When CaSi6N8 (space group Imm2) is calculated with DFT-PBE, the mean electron mass is 1.46 electron masses.
When InGaAsP (space group Cm) is calculated with DFT-PBEsol, the shortest distance from Ga to its first shell of neighbours is 2.358 Å and the longest distance from Ga to its first shell of neighbours is 2.515 Å.
We ran PBE+U on Cu3V2FeO6 (space group C2/m) and found that its volume is 11.9 Å³ per atom.
When Cr2MoN3 (space group P-62m) (P-62m ordering, 42% unlike pairs) is calculated with DFT-PBE (remark: doubtful), the density is 7.499 g/cm³, the mean distance to the nearest neighbour is 2.067 Å, the lattice constant a is 4.806 Å and the lattice constant c is 5.357 Å.
When MgSiAs2 (space group Pna21) is calculated with DFT-PBEsol, the mean electron mass is 0.37 electron masses.
When CsCl-type LiAu (+3% biaxial strain parallel to (111), zero out-of-plane strain) is calculated with DFT (r2SCAN) (remark: doubtful), the energy relative to the unstrained cell is 7.502 meV/atom.
When TiZr2O6 (space group Immm) is calculated with rigid-ion Morse (force field), the volume is 10.7 Å³ per atom.
When YSc3Al2N6 (space group Cm) is calculated with DFT-PBE, the computed smallest direct gap is 0.736 eV.
We ran PBE+D3 on AgCl (space group P6_3mc) (remark: doubtful: it relaxed to a cell whose proportions differ from the given one's by over 8%; without LO-TO splitting) and found that its top optical phonon is 180 cm⁻¹. Measurements on AgCl (Fm-3m) find a highest zone-centre phonon of 105 cm⁻¹ (290 K, far-infrared reflection).
When cubic Laves phase LaAl2 (space group Fd-3m) is calculated with PET-OMAD-S (machine-learned potential), the volume is 21.6 Å³ per atom.
When SnSiN2O (space group Cc) is calculated with MACE-MPA-0 (machine-learned potential), the volume is 15.4 Å³ per atom.
We ran PET-OMat-S (machine-learned potential) on Co2Ni3Al5 (space group Cmmm) (remark: without LO-TO splitting) and found that its top optical phonon is 361 cm⁻¹.
We ran DFT-PBE on La2Ag5Al (space group R-3m) and found that its lattice constant a is 5.133 Å, its lattice constant c is 24.04 Å, its density is 7.664 g/cm³ and its mean distance to the nearest neighbour is 2.927 Å.
When In2Ga3AlP6 (space group Cm) is calculated with optB86b-vdW, the computed band gap is 1.23 eV.
When Ba2Ag2CSe (space group P-6m2) is calculated with DFT-PBEsol, the energy of formation is -0.07 eV per atom.
We ran RPBE on Ba2TiSnO6 (space group Pmm2) ((001) biaxial strain, ε = -0.75%) and found that its computed smallest direct gap is 2.291 eV.
We ran WC on PdCrO2 (space group C2/m) and found that its density of states within about 0.4 eV of the Fermi level is 0.289 states/eV per atom and its largest spin moment on one atom is 2.254 μB. Experiment gives PdCrO2 (delafossite, R-3m) an ordered moment of 2.2 μB (single crystal, for Cr, 2 K, single-crystal neutron diffraction).
We ran DFT (r2SCAN) on an isolated sheet of HfTiSe3Te (remark: doubtful) and found that its density of states within about 0.2 eV of the Fermi level is 0.218 states/eV per atom.
We ran SevenNet-l3i5 (machine-learned potential) on La2CCl (space group R-3m) and found that its volume is 23.7 Å³ per atom. Experimentally, it has a volume of 23.54 Å³/atom (diffraction).
When Cs5Cl3Br2 (space group Cmmm) (+2% uniaxial strain along [010]) is calculated with vdW-DF-cx, the volume is 35.9 Å³ per atom.
We ran DFT-PBEsol on D022 TiAl3 (space group I4/mmm) and found that its volume is 15.6 Å³ per atom.
We ran revPBE on an isolated sheet of GeO and found that its computed band gap is 2.78 eV.
When Sc5InN6 (space group Cmmm) (+1% biaxial strain in the (100) plane) is calculated with AM05 (remark: doubtful: the gap is so narrow that the bands may be inverted), the mean electron mass is 0.26 electron masses.
We ran SevenNet-l3i5 (machine-learned potential) on Ga2PAs (space group Pmm2) and found that its energy relative to the Pm order with 56% unlike pairs is -0.740 meV/atom.
When cubic SrSnO3 (space group Pm-3m) is calculated with revPBE (remark: doubtful), the hole mass (harmonic mean over directions) is 1.087 m_e.
We ran SevenNet-0 (machine-learned potential) on Ta9Co2S6 (space group P-62m) (+0.75% biaxial strain in the (0001) plane) and found that its volume is 18.1 Å³ per atom.
We ran mBJ on Ga2AlBAs4 (space group Pm) and found that its hole mass (harmonic mean over directions) is 0.244 m_e.
We ran DFT-PBE on GdCo4B4 (space group P4_2/nmc) (under uniaxial strain of -1.2% in the [110] direction) and found that its net moment is 0.80 μB per atom.
When KScSn2O6 (space group P4/mmm) is calculated with AM05, the hole mass (harmonic mean over directions) is 1.434 m_e.
When As2O3 (space group P-3m1) is calculated with PET-MAD-S 1.6 (machine-learned potential), the volume is 11.6 Å³ per atom. Measurements on As2O3 (P21/c) find a volume of 15.74 Å³/atom (diffraction).
We ran TPSS on an isolated sheet of NiBr2 and found that its electron affinity is 5.10 eV.
We ran DFT-PBE on MoOS (space group F-43m) and found that its energy of formation is -0.61 eV per atom.